Calculated properties

SiO$_2$ (No. 180), +4.5% uniaxial strain along [1-100] | non-SCC DFTB (tight binding) | volume: 13.2 Å³/atom; vs experiment: unstrained SiO2 (P6222): volume 13.23 Å³/atom (diffraction)
ordered PbS$_{0.5}$Se$_{0.5}$ (No. 166) | SevenNet-0 (machine-learned potential) | volume: 28.6 Å³/atom
Ru$_2$NbTi (No. 123), +1% biaxial strain in the (001) plane | PBEsol | volume: 14.9 Å³/atom
Cu$_3$VTi$_2$ (No. 156), at 4 GPa | PET-MAD-S 1.6 (machine-learned potential) | volume: 13.2 Å³/atom
4H-MnSrO$_3$ (No. 194), +0.8% uniaxial strain along [1-100] | PBEsol (remark: not the ground state) | volume: 11.6 Å³/atom; vs experiment: unstrained MnSrO3 (P63/mmc): volume 11.64 Å³/atom (diffraction)
WO3 (Pm-3m), -2% uniaxial strain along [110] | MACE-MPA-0 (machine-learned potential) | volume: 14.3 Å³/atom; vs experiment: unstrained WO3 (P21/c): volume 13.22 Å³/atom (diffraction)
ordered CuTe$_{0.5}$Se$_{0.5}$ (No. 187), -3% biaxial strain in the (0001) plane | revPBE | volume: 19.8 Å³/atom
MoNb$_2$ZrN$_4$ (No. 10), -1.6% uniaxial strain along [010] | PBEsol | volume: 10.7 Å³/atom
ZrAl$_6$SrO$_{12}$ (No. 5), -3% biaxial strain in the (100) plane | rigid-ion Morse (force field) | volume: 10.9 Å³/atom
NbZrHf$_2$O$_8$ (No. 25), +2% biaxial strain in the (001) plane | PET-OMAD-S (machine-learned potential) | volume: 11.1 Å³/atom
Si$_5$C$_3$ (No. 8) | non-SCC DFTB (tight binding) | volume: 14.3 Å³/atom
SnPb$_4$S$_2$Te$_3$ (No. 12) | PBEsol | volume: 29.9 Å³/atom
Ir$_2$LiNaO$_4$ (No. 10), -2.4% biaxial strain in the (010) plane | SevenNet-0 (machine-learned potential) | volume: 10.6 Å³/atom
ordered Ta$_{0.5}$Nb$_{0.5}$N (No. 8) | PBEsol | volume: 10.7 Å³/atom
CeMg (Pm-3m), +0.8% uniaxial strain along [001] | PW91 | volume: 27.8 Å³/atom; vs experiment: unstrained CeMg (Pm-3m): volume 29.61 Å³/atom (diffraction)
TaNb3N4 (C2/m) | MACE-MPA-0 (machine-learned potential) | volume: 11.2 Å³/atom
TaScLi$_2$Te$_4$ (No. 10) | PET-OMAD-S (machine-learned potential) | volume: 23.1 Å³/atom
LaPd2As2 (I4/mmm) | rSCAN | volume: 19.5 Å³/atom
SnSiO4 (C2/m), +1% biaxial strain in the (100) plane | MACE-MPA-0 (machine-learned potential) | volume: 20.9 Å³/atom
perovskite ZnKF$_3$ (No. 221), -2.25% uniaxial strain along [001] | PBE | volume: 13.9 Å³/atom; vs experiment: unstrained ZnKF3 (Pm-3m): volume 13.29 Å³/atom (diffraction)
WMoS3Se (P3m1), +0.5% biaxial strain in the (0001) plane | MACE-MPA-0+D3(BJ) (machine-learned potential) | volume: 18.5 Å³/atom
AlGaCu$_2$Te$_4$ (No. 82) | PBEsol+D3 | volume: 26.8 Å³/atom
α-Sn (No. 227) | PBE | volume: 37.2 Å³/atom; vs experiment: volume 34.19 Å³/atom (diffraction)
Ba2ZrTiO6 (Pmm2) | PBE | volume: 14.3 Å³/atom
Ru2IrNi (Pmm2), +0.5% uniaxial strain along [100] | PBEsol | volume: 12.9 Å³/atom
ferroelectric NbLiO$_3$ (No. 161), started as R3c | vdW-DF-cx | volume: 10.7 Å³/atom; vs experiment: volume 10.62 Å³/atom (300 K, diffraction)
BAl2PAs2 (Imm2) | PBE | volume: 19.1 Å³/atom
BiGaAg$_3$Ni$_3$ (No. 25) | PET-OMat-S (machine-learned potential) | volume: 17.0 Å³/atom
AgCo (No. 166), +2.25% uniaxial strain along [0001] | MACE-MPA-0 (machine-learned potential) | volume: 14.9 Å³/atom
NaCuSe (P4/nmm) | LAK | volume: 19.0 Å³/atom; vs experiment: volume 19.11 Å³/atom (diffraction)
ordered Zn$_{0.25}$Cd$_{0.75}$S (No. 8), +1% uniaxial strain along [001] | PBEsol | volume: 23.2 Å³/atom
WZrN$_2$ (No. 187), +1% uniaxial strain along [0001] | PBE | volume: 11.1 Å³/atom